PBEsol+U gives Pb2FeNbO6 (Pmm2) (spins alternating (100) planes) a largest spin moment on one atom of 4.079 μB. Experimentally, PbFe0.5Nb0.5O3 (alloy, rhombohedral perovskite, R3) has an ordered moment of 2.55 μB (polycrystal, for Fe, 4.2 K, neutron diffraction).
PBE0 gives rutile-type silica a theoretical smallest direct gap of 7.858 eV. Experimentally, it has an optical gap of 8.75 eV (single crystal, 290 K, optical absorption threshold).